MgCdHf2O6 (Pmn21) / PBEsol / conduction-band effective mass: 0.40 mₑ
fluorite-type LaH2, +1.5% [001] uniaxial strain / PBE / computed E_gap: 0.00 eV; vs measured: unstrained LaH2 (Fm-3m): band gap = 0 eV (metallic, no gap)
Ba2FeNbO6 (P4/mmm), FM state / r2SCAN (remark: doubtful: it includes the strain energy of another functional's geometry) / formation energy per atom: -2.79 eV/atom
KSbCrO3 (Imm2) / MACE-MPA-0 (machine-learned potential) (remark: doubtful: it relaxed to a cell whose proportions differ from the given one's by over 8%) / mean atomic volume: 15.4 Å^3/atom
MnTaP2 (P-3m1) / MACE-MPA-0 (machine-learned potential) / formation energy per atom: -0.68 eV/atom
2H-LiNbS2, at a pressure of 2 GPa / PBE / (V − V0)/V0: -2.330 %
fcc Cu / PBE+D3 / mean atomic volume: 11.5 Å^3/atom; vs measured: volume = 11.81 Å³/atom (diffraction)
CePbAl2O6 (R32) / PBE / mean atomic volume: 11.1 Å^3/atom
Ti3Nb3C4 (P-3m1), at a pressure of 2.5 GPa / PBEsol / DOS within ~0.2 eV of EF: 0.421 states/eV per atom
rhombohedral BaTiO3 (R3m), at 5 GPa / PBE / mean atomic volume: 12.9 Å^3/atom; vs measured: BaTiO3 (R3m) at ambient pressure: volume = 12.83 Å³/atom (diffraction)
ScTaO4 (I-4m2), -3% [100] uniaxial strain / PBEsol (remark: doubtful) / conduction-band effective mass: 0.49 mₑ
Ni3Sb (Pmmn) / PBEsol / DOS within ~0.2 eV of EF: 0.783 states/eV per atom
Cd3Hg2ZnTe6 (P3m1) / PBE / mean atomic volume: 35.1 Å^3/atom
CdVO2Se (P4/mmm) / PBEsol / mass density: 6.273 g/cm³ / mean NN distance: 2.168 Å / unit cell dimension a: 3.727 Å / c-axis lattice parameter: 5.228 Å / mean bond length between the V site and its 4 nearest neighbours: 1.864 Å
ordered Sn0.5Ge0.5Se, sheet / PBEsol / unit cell dimension a: 4.075 Å / lattice parameter b: 4.244 Å / mean NN distance: 2.601 Å / thickness d from the bottommost to the topmost atom: 2.675 Å
PtCuSn2 (P-3m1) / WC / elastic Debye temperature θD: 227.0 K
SnSiGe (Cm), under biaxial strain of -0.8% in the (100) plane / GFN1-xTB (tight binding) / mean atomic volume: 25.5 Å^3/atom
ZrCrN2 (R-3m) / MACE-MPA-0 (machine-learned potential) / bulk modulus K: 222 GPa
CaTe (P6_3/mmc) / PBEsol (remark: without LO-TO splitting) / highest phonon wavenumber at q = 0 (without LO–TO splitting): 179 1/cm
Hg6Si2O7, sheet, +2.4% uniaxial strain along a shortest lattice vector, other dimensions held / LDA / computed E_gap: 2.05 eV
L12 NbIr3 / PBEsol / DOS within ~0.2 eV of EF: 0.402 states/eV per atom / average electron speed at the Fermi level: 5.910 10⁵ m/s
CuInO2 (R3m), at 1.5 GPa / PBE+D3 / mean atomic volume: 13.8 Å^3/atom; vs measured: CuInO2 (R-3m) at ambient pressure: volume = 13.60 Å³/atom (diffraction)
MnPtNi2 (C2/m) / MACE-MPA-0 (machine-learned potential) / Hill-averaged shear modulus GH: 79.16 GPa / polycrystalline Young's modulus (Hill): 205.7 GPa / Poisson's ratio from the Hill-averaged bulk and shear moduli: 0.299 / isotropic aggregate VP: 4.840 km/s / polycrystalline shear wave velocity: 2.591 km/s / elastic Debye temperature θD: 367.0 K
TiSn3S6Se2 (Cm), -1.2% biaxial strain in the (001) plane / PBEsol / longest S–neighbour distance in the first coordination sphere: 2.605 Å / strain perpendicular to the (001) plane: 0.601 %
V2W3N5 (P-6m2) / PET-OMat-S (machine-learned potential) / formation energy per atom: -0.64 eV/atom
trigonal Rb2GeF6 / HSE06@PBE / computed E_gap: 8.09 eV
Eu4RuRh6Si6 (Im-3m) / PBE+U / mean atomic volume: 17.8 Å^3/atom
Ag2CoPb (Fm-3m) / r²SCAN+rVV10 (remark: not the ground state; doubtful: it includes the strain energy of another functional's geometry) / formation energy per atom: 0.40 eV/atom
NiAuSi4 (P4/mmm), at 3 GPa / PBEsol (remark: doubtful) / DOS within ~0.2 eV of EF: 0.368 states/eV per atom
Ta3W3N4 (P4mm), +2.25% [001] uniaxial strain / optB88-vdW / mean atomic volume: 12.0 Å^3/atom
Ti2CoNi3Si6 (Amm2) / PBEsol / mean atomic volume: 13.6 Å^3/atom
fluorite-type AuGa2 / PBEsol / DOS within ~0.2 eV of EF: 0.311 states/eV per atom